DFT results

Formula & Symmetry & Case & Functional & Remark & Calculated minimum direct band gap [eV] & experiment \\
\hline
NbScCa2O6 & P4/mmm & - & mBJ & - & 2.336 & - \\
CuAu-ordered Ga2PAs & P-4m2 & +1% biaxial strain in the (001) plane, other dimensions held & GW (G₀W₀@PBE) & - & 1.114 & GaP0.5As0.5 (alloy, F-43m): smallest direct gap = 2.04 eV (polycrystal, 1e+17 carriers per cm³, 300 K, electroreflectance) \\
2H-SiC & P63mc & -1% uniaxial strain along [11-20] & PBE0@PBE & - & 5.757 & unstrained SiC (3C, F-43m): smallest direct gap = 6.0 eV (298 K) \\
CdTe & - & - & HSE06@PBE & - & 1.280 & band gap = 1.44 eV \\
C & Fd-3m & - & DFT-PBE & - & 5.579 & smallest direct gap = 7.4 eV (diamond, 298 K) \\
monoclinic ZrO2 & P21/c & - & DFT-r2SCAN & - & 4.178 & smallest direct gap = 5.3 eV (monoclinic, electron energy loss spectroscopy) \\
TiZrBa2O6 & Pmm2 & at p = 4 GPa & DFT-PBE & - & 2.720 & - \\
CdHg2Zn2Te5 & Imm2 & +1.5% uniaxial strain along [100] & r2SCANh & - & 1.035 & - \\
Mg2SnGeO6 & R3 & +2% biaxial strain in the (11-20) plane & SCAN & - & 2.619 & - \\
CuScSrS3 & Cmcm & same cell size and shape as SrLuCuS3 & AM05 & - & 1.117 & - \\
GeSiO4 & Cmmm & - & GW (G₀W₀@PBE) & - & 5.566 & - \\
rock-salt PbTe & - & - & LAK & - & 1.372 & smallest direct gap = 0.32 eV (rocksalt, 300 K, direct) \\
Al3Y2BN6 & P3m1 & - & DFT-HSE06 & - & 2.928 & - \\
LuH3O3 & P63 & - & B3LYP & - & 6.117 & - \\
ZnCdO2 & P-4m2 & same cell size and shape as MgZnO2 & DFT-HSE06 & - & 1.579 & - \\
Hg3Mg3Se5S & Cm & biaxially strained by +0.5% in the (001) plane & HSE06@PBE & - & 1.102 & - \\
Pb2TeSeO6 & Pm & - & PBE0@PBE & - & 4.308 & - \\
M'-type TaLuO4 & - & - & AM05 & - & 4.325 & - \\
SiO2 & P6222 & biaxially strained by -3% in the (0001) plane & DFT-PBEsol & - & 5.563 & unstrained SiO2 (P42/mnm): optical gap = 8.75 eV (single crystal, 290 K, optical absorption threshold) \\
Y2Tl2S3O & Pm & same cell size and shape as K2Y2S3O & DFT-PBEsol & - & 1.904 & - \\
In3ScN4 & Pm-3m & - & PBE0 & doubtful: the step to a band edge, which was taken from another method's bands, may not hold here & 2.258 & - \\
Mg2Na2CS & P4mm & biaxially strained by -0.75% in the (001) plane & HSE06@PBE & - & 1.665 & - \\
La2NAs & P3m1 & - & DFT-PBE & - & 1.223 & - \\
Zn3P2 & Ia-3 & at 20 GPa & PBEsol+D3 & doubtful: the gap is so narrow that the bands may be crossed or inverted & 0.024 & Zn3P2 (P42/nmc) at ambient pressure: band gap = 1.5 eV (300 K, direct) \\